formula; space group; system; method; remark; result; experiment
CaPtPdIn; F-43m; Cd substituting for Ca, 1 in 8; DFT (r2SCAN); -; "lattice constant a 6.691 Å; average distance from the impurity site to the 8 nearest atoms 2.779 Å; ΔV/V (per-atom volumes) -1.069 %"; -
MnPt3O8; -; Cr_Pt in a sheet, 1/9 substitution; DFT (r2SCAN); -; "lattice constant a 6.072 Å; thickness between the outermost atoms 1.960 Å; average distance from the impurity site to the 6 nearest atoms 1.948 Å; change in the in-plane area per atom -1.181 %"; -
HfTi2In; P4/mmm; -; DFT (r2SCAN); -; "lattice constant a 4.266 Å; unit-cell edge length c 4.210 Å"; -
Nb3Au2; -; (110) film, about 10 Å thick; DFT (PBEsol); -; "lattice constant a 4.771 Å; lattice parameter b 15.16 Å; average nearest-neighbor distance ⟨d_NN⟩ 2.746 Å; thickness between the outermost atoms 7.267 Å"; -
In2Si2O7; C2/m; W_Si, 25% W substitution; DFT (r2SCAN); -; "lattice constant a 6.597 Å; lattice parameter b 8.758 Å; unit-cell edge length c 4.907 Å; average distance from the impurity site to the 4 nearest atoms 1.901 Å; ΔV/V (per-atom volumes) 5.046 %"; -
chalcopyrite CdGeAs2; I-42d; Ga_Cd, 1/8 substitution; DFT (r2SCAN); -; "lattice constant a 5.968 Å; unit-cell edge length c 11.31 Å; average distance from the impurity site to the 4 nearest atoms 2.518 Å; ΔV/V (per-atom volumes) -0.315 %"; -
Pd7SnSb2; Fmmm; Ge_Sb, 1/6 substitution; DFT (r2SCAN); -; "lattice constant a 5.686 Å; lattice parameter b 5.686 Å; unit-cell edge length c 21.84 Å; average distance from the impurity site to the 8 nearest atoms 2.545 Å; ΔV/V (per-atom volumes) -1.578 %"; -
RbAmCO5; P63/mmc; -; DFT (PBEsol); -; "lattice constant a 5.085 Å; unit-cell edge length c 10.75 Å"; a = 5.12, c = 10.46 Å (diffraction)
Ni; Fm-3m; Cr_Ni, 1/27 substitution; DFT (r2SCAN); -; "lattice constant a 3.487 Å; average distance from the impurity site to the 12 nearest atoms 2.470 Å; ΔV/V (per-atom volumes) 0.951 %"; -
BeHgGeSe4; I-4; Al_Ge, 1/5 substitution; DFT (r2SCAN); -; "lattice constant a 5.701 Å; unit-cell edge length c 10.46 Å; average distance from the impurity site to the 4 nearest atoms 2.393 Å; ΔV/V (per-atom volumes) -0.084 %"; -
Cu4Sn3Bi; Pmm2; Sb_Bi, 1/4 substitution; DFT (r2SCAN); -; "lattice constant a 4.191 Å; lattice parameter b 5.047 Å; unit-cell edge length c 7.266 Å; average distance from the impurity site to the 6 nearest atoms 2.690 Å; ΔV/V (per-atom volumes) -0.698 %"; -
Cu2CdSnS4; Pmn21; P_S (site 1 of 3), 1/16 substitution; DFT (r2SCAN); -; "lattice constant a 7.815 Å; lattice parameter b 6.738 Å; unit-cell edge length c 6.446 Å; average distance from the impurity site to the 4 nearest atoms 2.359 Å; ΔV/V (per-atom volumes) 0.056 %"; -
SrCuCrAs2; I-4m2; Ba substituting for Sr, 1 in 5; DFT (r2SCAN); -; "lattice constant a 4.074 Å; unit-cell edge length c 12.56 Å; average distance from the impurity site to the 8 nearest atoms 3.390 Å; ΔV/V (per-atom volumes) 1.617 %"; -
In5Sn; R32; -; DFT (PBEsol); -; "lattice constant a 5.798 Å; unit-cell edge length c 15.99 Å; mass per unit volume 7.411 g/cm^3; average nearest-neighbor distance ⟨d_NN⟩ 3.267 Å; shortest interatomic distance 3.262 Å"; -
BaIn4Ge2; P42/mnm; -; DFT (r2SCAN); -; "lattice constant a 9.098 Å; unit-cell edge length c 4.577 Å; mass per unit volume 6.503 g/cm^3; average nearest-neighbor distance ⟨d_NN⟩ 3.005 Å; shortest interatomic distance 2.902 Å"; -
L12 Ni3Ge; -; -; DFT (r2SCAN); -; "lattice constant a 3.533 Å; mass per unit volume 9.368 g/cm^3; average nearest-neighbor distance ⟨d_NN⟩ 2.498 Å; average distance between Ge and its 12 nearest neighbours 2.498 Å"; a = 3.556 Å (Cu3Au type)
CsCaSbCl6; P312; -; hybrid DFT (HSE06); -; "lattice constant a 7.119 Å; unit-cell edge length c 7.676 Å"; -
CaMgGa2; Fm-3m; Mn_Mg, 1/8 substitution; DFT (r2SCAN); -; "lattice constant a 6.942 Å; average distance from the impurity site to the 8 nearest atoms 2.923 Å; ΔV/V (per-atom volumes) -1.139 %"; -
Ga12Al9GeP20; P3; -; DFT (r2SCAN); -; "lattice constant a 10.25 Å; unit-cell edge length c 9.477 Å"; -
CsAlTe2; I4/mcm; Mg_Al, 1/8 substitution; DFT (r2SCAN); -; "lattice constant a 9.186 Å; unit-cell edge length c 7.239 Å; average distance from the impurity site to the 4 nearest atoms 2.825 Å; ΔV/V (per-atom volumes) 0.352 %"; -
ZrMoO5; C2/c; -; DFT (r2SCAN); -; "lattice constant a 8.260 Å; lattice parameter b 8.181 Å; unit-cell edge length c 7.812 Å"; -
W3GaAl3Ge2; C2; -; DFT (r2SCAN); -; "lattice constant a 4.829 Å; lattice parameter b 8.358 Å; unit-cell edge length c 6.673 Å"; -
Be4FeSi; F-43m; Ru substituting for Fe, 1 in 8; DFT (r2SCAN); -; "lattice constant a 5.834 Å; average distance from the impurity site to the 16 nearest atoms 2.474 Å; ΔV/V (per-atom volumes) 1.281 %"; -
La4PdSeS2; P2/m; -; DFT (PBEsol); -; "lattice constant a 7.277 Å; lattice parameter b 4.131 Å; unit-cell edge length c 7.281 Å; mass per unit volume 6.474 g/cm^3; average nearest-neighbor distance ⟨d_NN⟩ 2.927 Å; average distance between S and its 6 nearest neighbours 2.913 Å"; -
ordered Sn0.125Ge0.25Si0.625; Amm2; -; DFT (r2SCAN); -; "lattice constant a 3.973 Å; lattice parameter b 7.993 Å; unit-cell edge length c 11.28 Å"; -
monoclinic InVO4; C2/m; Ge_O (site 4 of 5), 1/16 substitution; hybrid DFT (HSE06); -; "lattice constant a 11.07 Å; lattice parameter b 9.108 Å; unit-cell edge length c 7.034 Å; average distance from the dopant site to its nearest neighbor 1.878 Å; ΔV/V (per-atom volumes) 3.282 %"; -
LaMnRhGe2; I-4m2; Co_Rh, 1/6 substitution; DFT (PBEsol); doubtful; "lattice constant a 4.084 Å; unit-cell edge length c 10.68 Å; average distance from the impurity site to the 4 nearest atoms 2.361 Å; ΔV/V (per-atom volumes) -0.825 %"; -
RuCo3CuAl3; P4mm; Zn_Al (next to 8 Al, 4 Co, 1 Cu and 1 Ru), 1/12 substitution; DFT (r2SCAN); -; "lattice constant a 2.999 Å; unit-cell edge length c 10.95 Å; average distance from the impurity site to the 14 nearest atoms 2.715 Å; ΔV/V (per-atom volumes) -0.124 %"; -
rhombohedral Sb2Te3; R-3m; -; r2SCAN+rVV10; -; "lattice constant a 4.286 Å; unit-cell edge length c 30.92 Å"; a = 4.25, c = 30.4 Å (tetradymite type, hexagonal axes)
BaGaGeH; P3m1; -; DFT (r2SCAN); -; "lattice constant a 4.328 Å; unit-cell edge length c 5.247 Å"; a = 4.334, c = 5.189 Å (diffraction)
Sr3Ca2Al5Sn; P-6m2; -; DFT (r2SCAN); -; "lattice constant a 5.743 Å; unit-cell edge length c 10.65 Å"; -
ScGaAl; P-6m2; -; DFT (r2SCAN); -; "lattice constant a 4.352 Å; unit-cell edge length c 3.240 Å"; -